Calculated properties

Ni3Sn4 [No. 12] by r2SCAN meta-GGA => volume per atom 17.7 Å³/atom [observed: volume 17.86 Å³/atom (diffraction)]
Rb8HBr4F3 [No. 166] by HSE06 hybrid DFT => computed band gap 4.71 eV
potassium thorium phosphate (KTh2(PO4)3) [No. 15] by r2SCAN meta-GGA => net spin moment 0.00 μB/atom
Ca2Ni17 [No. 166] by r2SCAN meta-GGA => volume per atom 12.3 Å³/atom